With PBE+D3(BJ), we obtain for trigonal WMoS₃Te (P3m1) (-1.5% (0001) biaxial strain) a volume of 18.3 Å³/atom.
With rVV10, we obtain for monoclinic MoTi₂Se₆ (C2/m) a volume of 21.8 Å³/atom.
With LDA, we obtain for tetragonal MgCu₂O₃ (P4mm) (P = 6 GPa) a volume of 9.3 Å³/atom. As measured, MgCu2O3 (Pmmn) at ambient pressure has a volume of 9.94 Å³/atom (diffraction).
With PBEsol, we obtain for tetragonal HoOs₂Sn₂ (I4/mmm) a volume of 21.1 Å³/atom.
Calculations on Si5Ge3 (P-43m) (at 1 GPa) with PBE+D2 yield a volume of 20.4 Å³/atom.
Calculations on tetragonal stannous oxide (+1.5% (001) biaxial strain) with LDA yield a volume of 17.0 Å³/atom. In experiments on unstrained SnO (P4/nmm), the volume is 17.46 Å³/atom (diffraction).
With PBEsol, we obtain for orthorhombic MgHgSeTe (Pmm2) a volume of 30.6 Å³/atom.
Calculations on Ge3Sc2Se3Te3 (C2/m) with PET-OMat-S (machine-learned potential) yield a volume of 26.3 Å³/atom.
With Tersoff (force field), we obtain for BC8 silicon a volume of 18.3 Å³/atom. Experiment gives it a volume of 18.26 Å³/atom (diffraction).
With rev-vdW-DF2, we obtain for trigonal CoNiSbI (P3m1) a volume of 22.4 Å³/atom.
With PBEsol, we obtain for monoclinic bismuth antimonate (P2₁/c) (-4.5% (001) biaxial strain) a volume of 14.2 Å³/atom. In experiments on unstrained BiSbO4 (C2/c), the volume is 12.86 Å³/atom (293 K, diffraction).
With PBEsol, we obtain for trigonal Cd₆SSe₅ (P3m1) a volume of 27.5 Å³/atom.